Simulation summary

Calculations on rhombohedral TiVMo₂O₆ (R3, no. 146) (+3.6% biaxial strain in the (0001) plane) with PET-OMat-S (machine-learned potential) yield a frequency of the lowest Γ-point optical mode (negative values denote imaginary frequencies) of 154.9 cm^-1.
With GGA-PBEsol, we obtain for rhombohedral IrCu (R3̄m, no. 166) (remark: doubtful) an intrinsic resistivity at 300 K of 11.7 uOhm cm.
Calculations on CsCl-type CoSi (Pm3̄m, no. 221) (-0.75% biaxial strain in the (001) plane) with HSE06 hybrid DFT yield a density of states within about 0.2 eV of the Fermi energy of 0.097 states/eV per atom, a spin polarization near the Fermi level of 48.57 %, a maximum site-projected spin moment of 1.077 μB, a total energy per atom referenced to zero strain of 0.861 meV/atom and an average of the two in-plane principal stresses (tension taken as positive) of -2.050 GPa.
With SOGGA, we obtain for rhombohedral ZnPbF₆ (R3̄, no. 148) a V/N of 14.1 Å³/atom. As measured, it has a volume of 13.86 Å³/atom (diffraction).
Calculations on CsCl-type MnRh (+2.4% biaxial strain in the (110) plane) with CHGNet 0.3.0 (machine-learned potential) yield a V/N of 14.2 Å³/atom. In the lab, unstrained MnRh (Pm-3m) shows a volume of 14.10 Å³/atom (diffraction).
Calculations on tetragonal MgSc₄Zr (P4/mmm, no. 123) with GGA-PBEsol yield a density of states within about 0.4 eV of the Fermi energy of 1.443 states/eV per atom.
With SevenNet-0 (machine-learned potential), we obtain for monoclinic PbMgSSe (C2/m, no. 12) (remark: without LO-TO splitting) a top zone-centre optical mode of 228 cm^-1.
With HSE06 hybrid DFT, we obtain for orthorhombic Sc₂SSe₂ (Immm, no. 71) (+1.5% biaxial strain in the (001) plane) a computed band gap of 1.41 eV.
With HSE06 hybrid DFT, we obtain for cubic TiTaWPt (F4̄3m, no. 216) a computed band gap of 0.00 eV.
Calculations on rhombohedral Ba₂RhPd (R3m, no. 160) with PET-OMAD-S (machine-learned potential) yield a V/N of 37.1 Å³/atom.
Calculations on triclinic Sn₃Pb₅O₁₂ (P1, no. 1) with MACE-MPA-0 (machine-learned potential) yield a Voigt–Reuss–Hill shear modulus of 35.37 GPa, a Hill-averaged Young's modulus of 90.32 GPa, a max. Γ phonon freq. (computed cell) of 559.0 cm^-1, an E_mix (ref. Pb₂O₃ and Sn₂O₃, both P21/c) of -62.68 meV/atom, a Poisson's ratio from the Hill-averaged bulk and shear moduli of 0.277 and a longitudinal acoustic velocity (polycrystalline average) of 3.683 km/s.
With optB86b-vdW, we obtain for Be3Cd2Zn2Se7 (R3m) a formation energy from the elements of -0.63 eV atom⁻¹.
Calculations on In4AlAs3Sb2 (Cm) with HISS+SOC yield a computed band gap of 0.58 eV.
Calculations on TaV3CN (Imm2) with r2SCAN meta-GGA yield a crystal density of 8.440 g cm⁻³, a mean nearest-neighbour (NN) spacing of 1.971 angstrom, a cell parameter a of 3.918 angstrom, a b lattice parameter of 4.280 angstrom, a length of lattice vector c of 8.442 angstrom and an avg. NN distance at the V site (3 neighbors) of 2.008 angstrom.
With r2SCAN meta-GGA, we obtain for Mg2YZn4 (I4/mmm) a computed band gap of 0.00 eV.
Calculations on cubic CTe₂ (Pa3̄, no. 205) (at 6 GPa) with rVV10 yield a frequency of the lowest Γ-point optical mode (negative values denote imaginary frequencies) of 29.36 cm^-1.